First-principles data

Crystal; Space group; Case; Functional; Remark; Volume [Å^3/atom]; expt.
SiZn; #166; -; MACE-MPA-0 (machine-learned potential); -; 15.1; -
hafnon (hafnium(IV) silicate); -; -; BEEF-vdW; -; 11.0; volume 10.73 Å³/atom (diffraction)
AgF₆Na; #166; at 1.5 GPa; mBEEF; -; 12.7; -
NiLi7; Fm-3m; -; LDA; -; 14.7; -
4H-zinc monosulfide; #186; at 5 GPa; optPBE-vdW; -; 19.2; ZnS (4-layer polytype, P63mc) at ambient pressure: volume 19.81 Å³/atom (diffraction)
Al3B2As5; Imm2; +3% biaxial strain in the (100) plane; HSE06; -; 19.8; -
CN₄Zr₂; #164; -; SCAN+rVV10; -; 12.5; -
Sc3N2; P-3m1; +1% biaxial strain in the (0001) plane; PBEsol; -; 14.0; -
PbSi3Ge4; Pm; -; GFN1-xTB (tight binding); -; 25.2; -
Ga3Ge; Fm-3m; -; r²SCAN+rVV10; -; 18.2; -
CdO₃Sr₂; #44; +0.8% biaxial strain in the (001) plane; AM05; -; 15.9; -
Cu₃Hf₂Rh; #99; at 8 GPa; r2SCAN; -; 14.5; -
SrCoAl6; P4/mmm; -; r²SCAN+rVV10; -; 18.8; -
IrKTe₂; #194; -; r2SCAN; -; 28.3; -
platinum; #139; -; r2SCAN; -; 15.5; Pt (Fm-3m): volume 15.08 Å³/atom (diffraction)
η-AuSn₄; #68; -0.8% biaxial strain in the (001) plane; r²SCAN+D3(BJ); -; 24.7; unstrained AuSn4 (Aea2): volume 24.84 Å³/atom (diffraction)
CuIn₅Zr; #123; -; PET-MAD-S 1.6 (machine-learned potential); -; 21.8; -
Ge₂PbSn; #26; -0.8% biaxial strain in the (001) plane; r²SCAN+rVV10; -; 29.4; -
InBiS2; C2/m; at 4 GPa; r2SCAN; doubtful; 24.3; -
alpha-silver gallate; -; -1.5% uniaxial strain along [1-100]; BLYP+D3(BJ); -; 12.4; unstrained AgGaO2 (Pna21): volume 13.59 Å³/atom (293 K, diffraction)
Ir₃Mg; #44; -; optPBE-vdW; -; 14.9; -
iridium; #166; -; r2SCAN; -; 14.3; Ir (Fm-3m): volume 14.15 Å³/atom (diffraction)
antifluorite dilithium telluride; -; -0.5% biaxial strain in the (001) plane; PBEsol; -; 22.2; unstrained Li2Te (Fm-3m): volume 22.93 Å³/atom (diffraction)
ZnSiPSb; Cc; -; PBEsol; -; 22.5; -